Calculated properties

## rhodium (Rh) (Fm-3m)
r²SCAN, at 300 K with vibrations results
mean atomic volume: 14 A^3/atom
experiment: volume 13.75 Å³/atom (diffraction)

## disodium octaborate (Na2B8O13) (P21/c)
BLYP results
mean atomic volume: 12 A^3/atom
experiment: volume 10.60 Å³/atom (diffraction)

## scheelite-type europium(II) tungstate
r²SCAN results
mean atomic volume: 14 A^3/atom

## D022 niobium trialuminide (I4/mmm)
GGA-PBE results
mean atomic volume: 16 A^3/atom

## hetaerolite (zinc manganite)
revTPSS results
mean atomic volume: 11 A^3/atom
experiment: volume 10.80 Å³/atom (diffraction)

## Tm2CdS4 (Fd-3m)
PBE0 results
mean atomic volume: 25 A^3/atom

## NaCl-type cesium fluoride
revTPSS results
mean atomic volume: 28 A^3/atom
experiment: volume 27.11 Å³/atom (diffraction)

## Ba3ClO10P3 (Pca21)
HSEsol results
mean atomic volume: 16 A^3/atom
experiment: volume 16.64 Å³/atom (293 K, diffraction)

## yellow indium(I) chloride
revPBE results
remark: it relaxed far from the starting structure
mean atomic volume: 40 A^3/atom
experiment: volume 29.56 Å³/atom (diffraction)

## ScNi2 (Fd-3m)
B3LYP results
mean atomic volume: 14 A^3/atom
experiment: volume 13.72 Å³/atom (diffraction)

## CsTe3TmZn (Cmcm)
vdW-DF3-opt2 results
mean atomic volume: 35 A^3/atom
experiment: volume 34.86 Å³/atom (153 K, diffraction)

## chalcocyanite (copper sulfate)
r²SCAN+D3 results
mean atomic volume: 11 A^3/atom
experiment: volume 11.36 Å³/atom (diffraction)

## CuK2NbS4 (Fddd)
HSE06+D3 results
mean atomic volume: 24 A^3/atom
experiment: volume 26.50 Å³/atom (diffraction)

## Ag2I3O11V (Pbca)
revPBE results
mean atomic volume: 18 A^3/atom

## chalcopyrite MgSiP2 (I-42d)
rev-vdW-DF2 results
mean atomic volume: 21 A^3/atom
experiment: volume 20.65 Å³/atom (diffraction)

## magnesium tetraboride (MgB4) (Pnma)
BEEF-vdW results
mean atomic volume: 9 A^3/atom
experiment: volume 9.04 Å³/atom (diffraction)

## palladium hydride (PdH) (Fm-3m)
BLYP results
mean atomic volume: 9 A^3/atom
experiment: volume 8.52 Å³/atom (diffraction)

## orthorhombic antimony selenide
GGA-PBEsol results
mean atomic volume: 27 A^3/atom
experiment: volume 27.09 Å³/atom (diffraction)

## cubanite (CuFe2S3)
r²SCAN results
mean atomic volume: 18 A^3/atom
experiment: volume 18.59 Å³/atom (diffraction)

## AsK3S11Ta2 (Cc)
AM05 results
mean atomic volume: 26 A^3/atom
experiment: volume 24.22 Å³/atom (100 K, diffraction)

## Th3P4-type Nd3Te4
vdW-DF-cx results
mean atomic volume: 30 A^3/atom
experiment: volume 29.95 Å³/atom (diffraction)

## 1T-chromium ditelluride
AM05 results
mean atomic volume: 24 A^3/atom

## mullite-type BiMn2O5
revPBE+D3 results
remark: D3 may have made this false
mean atomic volume: 12 A^3/atom
experiment: volume 11.59 Å³/atom (diffraction)

## B20 cobalt monosilicide (P213)
revPBE results
mean atomic volume: 11 A^3/atom